DFT results

compound  symmetry  case  theory  remark  result  experiment
Li4SrAs2  R-3m  -  PET-OMAD-S (machine-learned potential)  -  B_0 38 GPa  -
MgTiRhGa  F-43m  -  TM  -  average electron effective mass 1.63 m₀  -
Ti4MoWAl6  C2/m  +0.8% uniaxial strain parallel to [010]  SCAN+rVV10  -  mean density of states in a window of roughly ±0.4 eV centred on E_F 0.578 states/eV per atom  -
HfW2C3  P-3m1  cell parameters taken from HfNb2C3  HSE06  -  computed band gap 0.00 eV  -
K2AgIrCl6  P-3m1  +0.5% uniaxial strain parallel to [1-100]  HSE06  -  computed band gap 3.48 eV  -
o-HfO2  Pca21  -1% (100) biaxial strain  r2SCAN  -  strain-induced change in total energy 3.172 meV atom⁻¹; mean biaxial stress (tension positive) -4.568 GPa  -
FeCuO  P4/nmm  -  PBEsol  not the ground state; doubtful  B_0 87 GPa  -
CsCl-type FeAl  -  -  SevenNet-0 (machine-learned potential)  -  ΔE_f -0.37 eV per atom  formation enthalpy -50 kJ/mol (thermochemical measurement)
open-framework Si (Si24)  -  -  GW (G₀W₀@r²SCAN)  -  computed band gap 1.05 eV  band gap 1.29 eV (powder, optical absorption edge)
HgTe  P42/mnm  +0.5% (001) biaxial strain  SevenNet-0 (machine-learned potential)  -  V/N 39.2 Å³/atom  unstrained HgTe (F-43m): volume 33.50 Å³/atom (diffraction)
NbMoGe2  P3m1  -  PET-OMat-S (machine-learned potential)  -  Hill shear modulus 54.90 GPa; Young's modulus (Voigt–Reuss–Hill average) 148.5 GPa; second-order elastic constant C11 184.6 GPa; second-order elastic constant C12 146.4 GPa; second-order elastic constant C13 152.5 GPa; second-order elastic constant C33 273.7 GPa  -
PbScO2F  P21/m  -  PBEsol  -  wavenumber of the lowest-lying optical phonon at the Brillouin zone centre (negative if imaginary) 66.79 cm-1; orientationally averaged electronic relative permittivity ε_r,∞ 4.696; directionally averaged long-wavelength refractive index 2.167  -
ordered MgS0.2Te0.8  Imm2  -  HSE06  doubtful: it includes the strain energy of another functional's geometry  ΔE_f -1.11 eV per atom  -
SrHgCu2As2  P-3m1  -  PET-OMat-S (machine-learned potential)  -  wavenumber of the lowest-lying optical phonon at the Brillouin zone centre (negative if imaginary) 53.00 cm-1  -
BaSb2O6  P4/mmm  -  AM05  -  mean density of states in a window of roughly ±0.2 eV centred on E_F 0.241 states/eV per atom  -
KLu2F7  Cmmm  -  HSE06  -  computed band gap 8.62 eV  -
ordered PtSe0.5S0.5  Fmmm  -  r2SCAN  -  Θ_D (elastic) 208.2 K  -
Ca2Ga4SO7  R3m  -  r²SCAN-L  -  hole conductivity effective mass (directional harmonic mean) 0.914 m₀  -
W3MoS3Se5  P3m1  at a pressure of 3 GPa  rVV10  without LO-TO splitting  maximum zone-center phonon frequency (no LO-TO splitting) 404 cm-1  -
CsNa2LaBr6  R3  -  PET-OMat-S (machine-learned potential)  -  second-order elastic constant C44 5.06 GPa; ν (Hill average) 0.317; v_L (polycrystal) 2.249 km/s; speed of sound (shear waves, polycrystal) 1.163 km/s; Θ_D (elastic) 115.2 K  -
MgMoN2  P63/mmc  -4.5% (10-10) biaxial strain  PBEsol on HSE06 bands with spin–orbit coupling  -  isotropically averaged electron mobility μ_e at 300 K 258.0 cm²/Vs; electron mobility (strain-plane average, 300 K) 220.1 cm²/Vs; mobility of electrons along the normal to the strained plane at T = 300 K 333.8 cm²/Vs; one-third of the trace of the hole mobility tensor at 300 K 1037 cm²/Vs; μ_h (strain-plane average, 300 K) 729.1 cm²/Vs; hole mobility perpendicular to the strained plane at 300 K 1653 cm²/Vs  -
MgGeN2  R3m  -  HSE06  without LO-TO splitting  maximum zone-center phonon frequency (no LO-TO splitting) 851 cm-1  -
OsRuAs4  P2/m  -  LDA  -  computed E_g (direct) 0.858 eV  -
ordered Ge0.625Si0.375  Cm  +1% (010) biaxial strain  HSE06  -  wavenumber of the lowest-lying optical phonon at the Brillouin zone centre (negative if imaginary) 77.90 cm-1  -